Computed values

- Ca3In (Pm-3m): r2SCAN, for the best-conducting or the mean polarisation energy of the lowest plasmon for the best-conducting or the mean polarisation 10.07 eV
- Ba2Ga3Al (Cm): linear response in PBEsol electron-phonon coupling λ 0.18
- K2Zr(BO3)2 (R-3m): r2SCAN meta-GGA electron effective mass 1.15 m_e
- Li2TiCu (P4/nmm): r2SCAN meta-GGA volume 16.4 Å³/atom
- NiSrO2 (Cmcm, no. 63): r2SCAN meta-GGA density 5.35 g/cm³, energy above competing phases 13 meV/atom, cohesive energy 5.11 eV/atom
- Y4C2SeI2 (P-3m1, no. 164): r2SCAN+rVV10 hole mass in the heaviest direction 3.548 mₑ, holes' distance to the next band at their edge 0.00 eV, limited density-of-states mass of the electrons 1.06 mₑ
- ThTe2Br2 (P-1, no. 2): r2SCAN+D4 volume 37.2 Å³/atom
- ZrPtSe4 (R-3m, no. 166): r2SCAN+rVV10 magnetic moment 0.00 μB/atom
- AlSbI (P-3m1, no. 164): HSE06 hybrid DFT calculated band gap 1.51 eV
- Pd3Th (I4/mmm, no. 139): r2SCAN meta-GGA calculated band gap 0.00 eV
- WTlRbO4 (C2/m, no. 12): r2SCAN meta-GGA (remark: without LO-TO splitting) highest zone-center phonon 937 cm-1
- Pd2OBr2 (I41/amd, no. 141): HSE06+D3 volume 20.1 Å³/atom
- Na3C (P-3, no. 147): r2SCAN+rVV10 magnetic moment 0.00 μB/atom
- Li4Ge5O12 (C2/c, no. 15): evGW0 calculated band gap 6.23 eV
- SnInSeBr (P4/nmm, no. 129): optB86b-vdW magnetic moment 0.00 μB/atom
- AlNaGeO4 (P63, no. 173): r2SCAN+rVV10 volume 13.0 Å³/atom
- Sc2BiSb (R-3m): r2SCAN, for the best-conducting or the mean polarisation energy of the lowest plasmon for the best-conducting or the mean polarisation 15.46 eV
- AuNaSe (Pnma, no. 62): r2SCAN+rVV10 calculated band gap 1.97 eV
- ZnNd (Pm-3m, no. 221): PBEsol, at 300 K with vibrations volume at 300 K with vibrations by PBEsol 23.95 Å³ per atom [lab value: volume 24.45 Å³/atom (diffraction)]
- mercury tungstate (C2/c, no. 15): HSE06 hybrid DFT (remark: without LO-TO splitting) highest zone-center phonon 977 cm-1 [lab value: highest zone-centre phonon 924 cm⁻¹ (powder, Raman scattering at ambient pressure)]
- TiNaRbTe3 (Cmcm, no. 63): HSE06 hybrid DFT calculated band gap 1.27 eV
- SbPSe3 (R3m, no. 160): an independent-particle absorption spectrum (r2SCAN+rVV10, shifted to HSE06's gap) limiting solar efficiency of a film 50 nm thick 19.3 %, birefringence at 589 nm 1.279, refractive index at 589 nm 5.41, calculated height of the onset of absorption above the band gap 0.05 eV
- Pb2PdCs4H8 (P-3m1, no. 164): r2SCAN meta-GGA density 4.45 g/cm³, energy above competing phases 39 meV/atom, cohesive energy 2.32 eV/atom, states at Fermi level 0.15 per eV per atom
- alpha-titanium nitride bromide (Pmmn, no. 59): r2SCAN+D4 quadrupole resonance frequency of ⁷⁹Br 51.37 MHz